DFT (PBEsol) run on ScInO3 (R3c) finished: ε(0) = 16
PET-OMAD-S (machine-learned potential) run on TaP (I41md), +2.25% shear strain between [100] and [001] finished: E_strain = 2.544 meV/atom, σ_shear = 2.365 GPa
DFT (r2SCAN) run on ThSi2 (P6/mmm) finished: density ρ = 7.815 g/cm3, mean nearest-neighbour distance = 2.638 Å, unit-cell parameter a = 4.114 Å, cell parameter along the c axis = 4.177 Å, minimum pair distance r_min around Th sites = 3.163 Å [measured: density = 7.828 g/cm³ (hexagonal, X-ray), a = 4.136, c = 4.126 Å (hexagonal)]
PW91 run on MgB2SnO6 (R-3) finished: cell volume per atom = 10 A^3/atom [measured: volume = 9.55 Å³/atom (diffraction)]
DFT (PBE) run on Cu₂InScO₄ (P3̄m1) (remark: without LO-TO splitting) finished: maximum zone-center phonon frequency (no LO-TO splitting) = 700 cm⁻¹
SevenNet-0 (machine-learned potential) run on Tl₂ClBr (P4/mmm) (remark: without LO-TO splitting) finished: maximum zone-center phonon frequency (no LO-TO splitting) = 55 cm⁻¹
DFT (PBE) run on Ru (P63/mmc) finished: mean nearest-neighbour distance = 2.681 Å, unit-cell parameter a = 2.705 Å, cell parameter along the c axis = 8.716 Å, average of the 12 shortest interatomic distances from the Ru site = 2.693 Å
DFT (PBEsol) run on Ge3C (P3m1), -2.4% uniaxial strain along [11-20] finished: unit-cell parameter a = 3.612 Å, cell parameter along the c axis = 12.15 Å, density ρ = 5.655 g/cm3, mean nearest-neighbour distance = 2.138 Å, smallest first-neighbour distance of carbon = 1.993 Å, longest C–X distance (X = first-shell neighbor) = 2.177 Å
DFT (r2SCAN) run on CaCuFeF₆ (P3̄1c) finished: net magnetic moment μ = 0.0 μ_B/atom
DFT (PBEsol) run on octalithium stannate (Li₈SnO₆) (R3̄), biaxially strained by +2% in the (101̄0) plane finished: electron effective mass m* = 0.58 m₀
DFT (PBEsol) run on AgPd6AuSn4 (C2/m), -2% biaxial strain in the (001) plane finished: cell volume per atom = 17 A^3/atom
DFT (PBEsol) run on CdHgZnTe3 (Imm2) finished: unit-cell parameter a = 4.492 Å, b = 4.499 Å, cell parameter along the c axis = 19.09 Å, density ρ = 6.551 g/cm3, mean nearest-neighbour distance = 2.729 Å